First-principles data

With r²SCAN, we obtain for CaSi2 (space group Cmmm) an atomic volume of 20.7 Å³/atom. When CaSi2 (P-3m1) is measured, the volume is 22.25 Å³/atom (diffraction).
Calculations on Ba3Bi5Sb4 (space group P4/mmm) with r2SCAN+rVV10 yield an atomic volume of 32.1 Å³/atom.
With r2SCAN+rVV10, we obtain for ferroelectric CsH₂AsO₄ an atomic volume of 15.5 Å³/atom. When it is measured, the volume is 15.72 Å³/atom (diffraction).
Calculations on VOsP (space group Pnma) with r²SCAN yield an atomic volume of 13.5 Å³/atom.
Calculations on CrI₃ (space group No. 193) with r2SCAN+rVV10 yield an atomic volume of 35.3 Å³/atom.
Calculations on LaNi₂Si (space group No. 166) with r²SCAN yield an atomic volume of 17.4 Å³/atom. As measured, it has a volume of 17.63 Å³/atom (293 K, diffraction).
With r2SCAN+rVV10, we obtain for LiGe₂P₂ (space group No. 166) an atomic volume of 18.2 Å³/atom.
Calculations on Bi₂SnTe₄ (space group No. 166) with vdW-DF-cx yield an atomic volume of 33.0 Å³/atom.
Calculations on Cs₂KAu₃Sb₂ (space group No. 166) with r2SCAN+rVV10 yield an atomic volume of 34.9 Å³/atom.
With r2SCAN+rVV10, we obtain for AgBaO₂ (space group No. 123) an atomic volume of 16.5 Å³/atom.
With r2SCAN+rVV10, we obtain for TlAg₃TiSe₄ (space group No. 215) an atomic volume of 28.1 Å³/atom.
Calculations on LiAl5 (space group Cmmm) with r²SCAN yield an atomic volume of 16.0 Å³/atom.
Calculations on ZrSnTe (space group No. 129) with r2SCAN+rVV10 yield an atomic volume of 24.2 Å³/atom.
With r2SCAN+rVV10, we obtain for Ba2BeSi3 (space group Imm2) an atomic volume of 24.3 Å³/atom.
Calculations on BaTa2O3(AsO4)2 (space group R-3m) with r²SCAN yield an atomic volume of 15.6 Å³/atom.
With r²SCAN, we obtain for TaPtTl (space group No. 216) an atomic volume of 20.6 Å³/atom.